GW (G₀W₀@PBE) predicts that β-carborundum (uniaxial [001] strain of +1.2%) has a calculated band-gap energy of 2.08 eV. In experiments on unstrained SiC (3C, F-43m), the band gap is 2.39 eV (298 K).

PBE+D3(BJ) gives HfMoSe4 (space group P2/m, no. 10) a calculated band-gap energy of 0.00 eV.

DFT-PBE predicts that HfTiO2S2 (space group Cmmm) (at 8 GPa) has a calculated band-gap energy of 0.00 eV.

DFT (LDA) predicts that Cs3BrI2 (space group P4/mmm, no. 123) has a calculated band-gap energy of 3.86 eV.

HSE06@PBE gives Sn2OF2 (space group C2/m, no. 12) (uniaxial [001] strain of -1.5%) a calculated band-gap energy of 3.21 eV.

DFT (LDA) predicts that NiBr2 (nickelous bromide) (space group P-3m1, no. 164) (at 3 GPa) (remark: doubtful: the gap is so narrow that the bands may be crossed or inverted) has a calculated band-gap energy of 0.14 eV. Experiment gives NiBr2 (R-3m) at ambient pressure a band gap of 3.5 eV (single crystal, 100 K, photoconductivity).

DFT-r2SCAN predicts that HfTiSi4 (space group F222) (at 2.5 GPa) has a calculated band-gap energy of 0.00 eV.

TASK predicts that ordered Rb0.5Li0.5TaO3 (space group Fm-3m, no. 225) has a calculated band-gap energy of 3.21 eV.

DFT-r2SCAN gives TiSnS4 (space group Imma, no. 74) a calculated band-gap energy of 0.18 eV.

GW (G₀W₀@LDA) gives wurtzite boron monoarsenide a calculated band-gap energy of 1.76 eV. In experiments on BAs (zincblende, F-43m), the band gap is 1.82 eV.

DFT-PBE predicts that HfZr3S8 (space group P-4m2) (at 3 GPa) has a calculated band-gap energy of 0.75 eV.

B3LYP predicts that ordered Ga0.5Al0.5P0.5Sb0.5 (space group R3m, no. 160) (+2% (0001) biaxial strain, out-of-plane dimension fixed) has a calculated band-gap energy of 1.22 eV.